DFT results

1. tetragonal zinc orthotitanate (I4/mmm, No. 139): MACE-MPA-0 (machine-learned potential) formation energy -1.88 eV per atom; vs experiment: Zn2TiO4 (spinel, Fd-3m): formation enthalpy = -1652.1 kJ/mol (298.15 K)
2. monoclinic potassium carbonate (P21/m, No. 11): DFT-r2SCAN (remark: doubtful) hole mass (harmonic mean over directions) 7.541 m_e
3. cubic Br6Rb3Sb (Fm-3m, No. 225), under 6 GPa pressure: PBEsol+D3(BJ) theoretical band gap 2.58 eV
4. K2MnF4 (Fmmm): DFT-HSE06 theoretical band gap 4.84 eV
5. monoclinic O5TiW (C2/c, No. 15): DFT-PBEsol density 5.020 g/cm³, mean distance to the nearest neighbour 1.834 Å, lattice constant a 7.718 Å, lattice constant b 8.122 Å, lattice constant c 7.416 Å, β of the conventional cell 117.5 °
6. trigonal C3MoTaTi (P3m1, No. 156), -1% [0001] uniaxial strain: DFT-r2SCAN lattice constant a 3.113 Å, lattice constant c 7.517 Å, density 9.495 g/cm³, mean distance to the nearest neighbour 2.183 Å, shortest distance from Mo to its first shell of neighbours 2.184 Å, longest distance from Mo to its first shell of neighbours 2.198 Å
7. Ti3Ru (Immm): MN15-L density of states within about 0.2 eV of the Fermi level 0.959 states/eV per atom, mean Fermi velocity 2.788 10⁵ m/s
8. orthorhombic Au3Zn (Immm, No. 71): optB86b-vdW volume 16.7 Å³ per atom; vs experiment: Au3Zn (Cmce): volume = 16.26 Å³/atom (diffraction)
9. trigonal GeIn2O5Zn (P3m1, No. 156): rev-vdW-DF2 (remark: doubtful) hole mass (harmonic mean over directions) 1.615 m_e
10. tetragonal Br2CsH (I4/mcm, No. 140): WC (remark: without LO-TO splitting) highest zone-center phonon 1148 cm⁻¹
11. SiAs2O7 (P63/m): DFT-r2SCAN formation energy -1.73 eV per atom
12. CoFe8Pt3 (P2/m): PBEsol+DMFT largest lasting moment of a d shell in the paramagnet 2.115 μB, largest instantaneous moment of a d shell 2.552 μB